Within MACE-MPA-0 (machine-learned potential), Al1 Ru1 Ti1 (#63) is found to have a bulk modulus B of 148 GPa.
Within LDA, Cu1 Pd1 Sc1 Sn1 (#216) is found to have a bulk modulus B of 142 GPa.
Ag5 Pt1 (#187) was studied in EAM (force field), where its bulk modulus B equals 122 GPa.
Within GGA-PBEsol, BaMg4La (F-43m) is found to have a bulk modulus B of 30 GPa.
Within GGA-PBEsol, ordered Rb0.8K0.2H (#166) is found to have a bulk modulus B of 13 GPa.
Within GGA-PBEsol, PtCu2Al2 (Cm) is found to have a bulk modulus B of 164 GPa.
Ir2 Mg1 Ti1 (#225) was studied in r²SCAN, where its bulk modulus B equals 217 GPa.
Within GGA-PBEsol, Al1 Ca1 Ir2 Zr1 (#119) is found to have a bulk modulus B of 128 GPa.
Be1 Os1 Pb1 (#107) was studied in MACE-MPA-0 (machine-learned potential), where its bulk modulus B equals 108 GPa.
Within PET-OMAD-S (machine-learned potential), PdTe2 (Pa-3) is found to have a bulk modulus B of 81 GPa. As measured, PdTe2 (trigonal layered CdI2-type, P-3m1) has a bulk modulus of 59 GPa (powder, 300 K, high-pressure XRD).
Within PET-OMat-S (machine-learned potential), YbWO4 (Cmmm) is found to have a bulk modulus B of 185 GPa.
Within PET-OMAD-S (machine-learned potential), Cu3 Ga1 In2 Te6 (#8) is found to have a bulk modulus B of 48 GPa.
ordered Na0.5K1.5S (#115) was studied in GGA-PBEsol, where its bulk modulus B equals 22 GPa.
At1 Br3 Hf4 N4 (#42) was studied in rVV10, where its bulk modulus B equals 44 GPa.
Mg3 S1 Se2 (#71) was studied in GGA-PBEsol, where its bulk modulus B equals 69 GPa.
B12 C1 Si1 (#160) was studied in PET-OMat-S (machine-learned potential), where its bulk modulus B equals 200 GPa.